DFT results

compound & symmetry & case & functional & remark & result & experiment \\
\hline
tetragonal FePd5Sb & P4/mmm & uniaxially strained by -2.25% along [110] & DFT-PBEsol & - & a-axis lattice constant 3.869 Å; unit cell dimension c 7.427 Å; ρ 10.60 g/cm3; average nearest-neighbor distance ⟨d_NN⟩ 2.672 Å; shortest center-to-vertex distance in the Sb coordination polyhedron 2.659 Å; distance from antimony to the furthest atom in its first coordination sphere 2.659 Å & - \\
tetragonal UAsSe & P4/nmm & - & DFT-PBEsol & - & atomic volume 21 Å3/atom & volume = 22.11 Å³/atom (diffraction) \\
rhombohedral Li2SiWO6 & R3 & - & MS2 & - & ΔH_f -2.3 eV per atom & - \\
cubic krypton & Fm-3m & external pressure of 1.5 GPa & BEEF-vdW & - & atomic volume 42 Å3/atom & - \\
tetragonal BeCu2GeS4 & I-4 & -0.5% (001) biaxial strain & GW (G0W0@r2SCAN) & - & threshold energy for strong absorption (10 per micrometer) 2.636 eV; optical reflectivity at a wavelength of 589 nm 25.39 %; 589 nm refractive index 3.031; Im(ñ) at 589 nm 0.010; 193 nm refractive index 2.478; Im(ñ) at 193 nm 1.651 & - \\
orthorhombic TaNi2Pd & Pmmn & - & PET-OMat-S (machine-learned potential) & - & min. optical phonon freq. at Γ (imag. as negative) 94.00 cm-1 & - \\
tetragonal HfFeBC & P4/nmm & - & DFT (LDA) & not the ground state & DOS near E_F (about ±0.2 eV) 0.383 states/eV per atom; spin polarization around the Fermi energy -36.33 %; highest spin magnetic moment among all atomic sites 1.243 μB & - \\
triclinic C7H5Cl2NO2 & P-1 & - & rVV10 & doubtful & conduction-band effective mass 3.47 m_e & - \\
trigonal Mg3SiS2F6 & P-3m1 & - & DD-r2SCANH & - & theoretical lowest direct band-gap energy E_dir 6.493 eV & - \\
rhombohedral Ag3Au3Sn2 & R3m & - & DFT-PBEsol & - & ΔH_f -0.1 eV per atom & - \\
Nb3MoAs6 & Cm & - & r2SCAN+rVV10 & - & DOS near E_F (about ±0.2 eV) 0.362 states/eV per atom & - \\
triclinic CH7Ga3O & P-1 & -3.6% (010) biaxial strain & TASK & doubtful & conduction-band effective mass 4.94 m_e & - \\